Simulation summary

PET-OMat-S (machine-learned potential) predicts that trigonal MoNb₂Ta₃C₆ [#156] has a G_VRH of 169.8 GPa, a Young's modulus (Voigt–Reuss–Hill average) of 429.5 GPa, a stiffness matrix element C11 of 517.9 GPa, a stiffness matrix element C12 of 181.8 GPa, a stiffness matrix element C13 of 214.5 GPa and a stiffness matrix element C33 of 484.8 GPa.
PET-MAD-S 1.6 (machine-learned potential) gives trigonal AlGaInN₃ [#156] a G_VRH of 88.10 GPa, a Young's modulus (Voigt–Reuss–Hill average) of 226.5 GPa, a stiffness matrix element C11 of 315.6 GPa, a stiffness matrix element C12 of 108.8 GPa, a stiffness matrix element C13 of 88.16 GPa and a stiffness matrix element C33 of 384.6 GPa.
MVS gives hexagonal SiSe₂ [#182] a directionally averaged hole effective mass (harmonic mean) of 0.775 m0.
vdW-DF2 gives tetragonal SiO₂ [#141] an average volume per atom of 9 A^3/atom. As measured, SiO2 (P3221) has a volume of 12.56 Å³/atom (298 K, diffraction).
r2SCAN gives rhombohedral MoNiF₆ [#148] ([0001] axis strained by +2.4%, remaining dimensions unchanged) a net magnetization of 0.0 μB per atom.
LDA predicts that rhombohedral VBiCl₆ [#148] (-2% uniaxial strain parallel to [0001]) has a net magnetization of 0.2 μB per atom.
PET-OMat-S (machine-learned potential) predicts that cubic CdS [#216] has a stiffness matrix element C44 of 26.76 GPa, a Poisson's ratio (Hill) of 0.345, an aggregate compressional wave velocity V_P of 4.128 km/s, a speed of sound (shear waves, polycrystal) of 2.007 km/s and a Debye temperature derived from elastic moduli of 226.2 K. As measured, CdS (P63mc) has a Poisson's ratio of 0.364 (isotropic average of measured elastic constants) and a longitudinal speed of sound of 4.5 km/s (single crystal, 300 K, piezoelectrically active mode). As measured, CdS (hexagonal, class 6mm, P63mc) has a transverse speed of sound of 1800 m/s (piezoelectrically stiffened shear mode v4D). As measured, CdS (wurtzite, P63mc) has a Debye temperature of 219 K (0 K).
r2SCAN predicts that tetragonal ScN [#136] has an average volume per atom of 15 A^3/atom. Measurements on ScN (Fm-3m) find a volume of 11.46 Å³/atom (diffraction).
LDA gives tetragonal AgCsBr₂Cl [#139] an optical reflectivity at a wavelength of 589 nm of 25.12 %, a n(589 nm) of 0.959, an optical constant k at λ = 589 nm of 1.133, a n(193 nm) of 2.068 and an optical constant k at λ = 193 nm of 0.622.
r2SCAN gives monoclinic ordered Rh₅Sn₀.₅Ge₂.₅ [#6] a N(E) within ~0.4 eV of E_F of 0.514 states/eV per atom.
r2SCAN gives trigonal MoV₂O₆ [#162] (biaxial ε_∥ = +3.6%, (0001) plane) a net magnetization of 0.4 μB per atom.
PBEsol predicts that rhombohedral CrLaH₆ [#166] has a net magnetization of 0.0 μB per atom.
LDA predicts that hexagonal W₃TaSe₈ [#187] (remark: doubtful: it includes the strain energy of another functional's geometry) has a formation enthalpy of -0.6 eV atom⁻¹.
r2SCAN+rVV10 predicts that C3H20N4S10 [Fmm2] (remark: doubtful) has a directionally averaged hole effective mass (harmonic mean) of 4.217 m0.
PBEsol predicts that tetragonal Pb₂NbTaY₂ [#115] (remark: without LO-TO splitting) has a maximum zone-center phonon frequency (no LO-TO splitting) of 196 cm^-1.
r2SCAN+D3(BJ) predicts that trigonal Pt₂SnSSe₅ [#156] (biaxial ε_∥ = -3.6%, (0001) plane) has an energy relative to the unstrained structure of 32.31 meV/atom and a mean in-plane stress σ_∥ (positive = tensile) of -6.545 GPa.
GW (G0W0 from r2SCAN) gives Y4Hf3Zr3O18 [Cm] a theoretical lowest direct bandgap of 4.483 eV.
HSE06+D3(BJ) predicts that orthorhombic CS₂ [#62] has a theoretical E_g of 3.7 eV.
PET-OMAD-S+D3(BJ) (machine-learned potential) predicts that Ga2TeS [P3m1] (P3m1 order with 33% unlike pairs) has a ΔE vs. P63mc order of -2.500 meV/atom.
r2SCAN predicts that trigonal Ti₂TaSe₄Te₂ [#156] (biaxial ε_∥ = +2%, (0001) plane) (remark: doubtful: the average over energy may be far from the value at the Fermi level itself, and can even change the other way) has a N(E) within ~0.2 eV of E_F of 0.752 states/eV per atom.
PET-OMat-S (machine-learned potential) gives orthorhombic MoHfSi [#62] a formation enthalpy of -0.7 eV atom⁻¹.
HSE06 predicts that orthorhombic YbLaSe₂S [#36] (+0.75% uniaxial strain parallel to [010]) (remark: 4f levels left out) has a theoretical lowest direct bandgap of 1.772 eV, an energy relative to the unstrained structure of 0.269 meV/atom and a σ_uniaxial (tensile > 0) of 0.481 GPa.
PBEsol predicts that Ca2AuP [R3m] has a compression modulus of 42 GPa.
PBEsol gives MnFeCoNi [I-4m2] (at 12 GPa) a N(E) within ~0.2 eV of E_F of 1.124 states/eV per atom, a ⟨v_F⟩ of 2.575 10⁵ m/s, a spin polarization P close to the Fermi level of 34.51 %, a highest spin moment of any atom of 1.756 Bohr magnetons, a MAE (positive for easy axis) of 0.021 meV/atom and a MAE per unit volume (positive for easy-axis anisotropy) of 0.343 MJ/m³.
PET-OMat-S (machine-learned potential) predicts that cubic Zn₆Mo [#225] has an average volume per atom of 16 A^3/atom.
MACE-MPA-0 (machine-learned potential) predicts that rhombohedral Ti₃HfC₃Si [#160] has a G_VRH of 117.9 GPa, a Young's modulus (Voigt–Reuss–Hill average) of 291.6 GPa, a stiffness matrix element C11 of 384.0 GPa, a stiffness matrix element C12 of 118.6 GPa, a stiffness matrix element C13 of 98.70 GPa and a stiffness matrix element C33 of 283.1 GPa.
SCAN gives tetragonal CSi₄ [#119] a N(E) within ~0.2 eV of E_F of 0.064 states/eV per atom.
HSE06+D3 predicts that triclinic C₄H₅N₃O₅ [#2] (biaxial ε_∥ = +0.75%, (001) plane) has a longest O bond length in the first coordination shell of 1.229 Å.
PBEsol gives Mn3Ga [P63/mmc] (at 6 GPa) (remark: not the ground state) an average volume per atom of 11 A^3/atom.
PBEsol predicts that orthorhombic AgCo₄Rh₃ [#25] has a net magnetization of 1.1 μB per atom.
PET-OMat-S+D3(BJ) (machine-learned potential) predicts that rhombohedral AgF₂H [#166] (biaxial ε_∥ = +1%, (0001) plane) has an average volume per atom of 15 A^3/atom.
r2SCAN gives Si [Ia-3] (+3% uniaxial strain along [110]) an energy relative to the unstrained structure of 8.712 meV/atom and a σ_uniaxial (tensile > 0) of 5.027 GPa.